First-principles data

Crystal & Symmetry & System & Functional & Remark & Result & observed \\
\hline
NaCl-type YS & - & - & PBEsol & - & longitudinal speed of sound 5.83 km/s; transverse speed of sound 3.11 km/s; Debye temperature 353 K & longitudinal speed of sound 5794 m/s (NaCl type, polycrystal), transverse speed of sound 3.18 km/s (from the elastic constants, on a single crystal), Debye temperature 358 K (single crystal, calorimetric, low-temperature specific heat) \\
CuFeSe2 & P-42m & - & HSEsol & - & theoretical least direct gap 1.57 eV & - \\
cubic SnTe & - & - & vdW-DF3-opt2 & - & isotropic shear modulus 29.1 GPa; isotropic Young's modulus 71.4 GPa; isotropic Poisson's ratio 0.227; elastic constant C11 128 GPa; elastic constant C12 1.5 GPa; elastic constant C13 1.5 GPa & shear modulus 20.8 GPa (isotropic average of measured elastic constants), Young's modulus 51.2 GPa (ultrasonic pulse echo), Poisson's ratio 0.3 (ultrasonic pulse echo), C11 109.3 GPa (298 K), C12 7.5 GPa (298 K) \\
alpha-TaBiO₄ & - & structure from r2SCAN relaxation & PBE0 & - & theoretical band gap 5.2 eV & TaBiO4 (phase not stated): band gap 2.7 eV \\
orthorhombic PdGd & Cmcm, No. 63 & - & MACE-MPA-0 (a learned potential that was trained on PBE), at its own relaxed structure and not DFT's & - & volume 23 Å³ per atom & volume 22.41 Å³/atom (diffraction) \\
trigonal Cs₃Sb₂Br₉ & P-3m1, No. 164 & - & BLYP & - & volume 45 Å³ per atom & volume 37.80 Å³/atom (diffraction) \\
CdSb-type ZnAs & - & - & HSEsol & - & energy of formation -0.2 eV per atom & - \\
tetragonal WBaO₄ & - & - & r²SCANh & - & electronic permittivity 3.17 & - \\
orthorhombic InSmBa₂Te₅ & Cmc2₁, No. 36 & - & HSE06+D3 & - & energy of formation -1.6 eV per atom & - \\
AlTa₄C₃ MAX phase & - & - & r2SCAN & - & bulk modulus 248 GPa & bulk modulus 260 GPa \\
orthorhombic perovskite FeSmO₃ & - & - & optB88-vdW & - & energy of formation -2.7 eV per atom & formation enthalpy -1367 kJ/mol (compiled experimental thermochemistry) \\
layered perovskite Nb₂Sr₂O₇ & Cmc2₁, No. 36 & - & PBEsol & of the electrons alone, at long wavelengths & refractive index 2.20; birefringence 0.145 & refractive index 2.17 (at 589 nm, greatest principal value) \\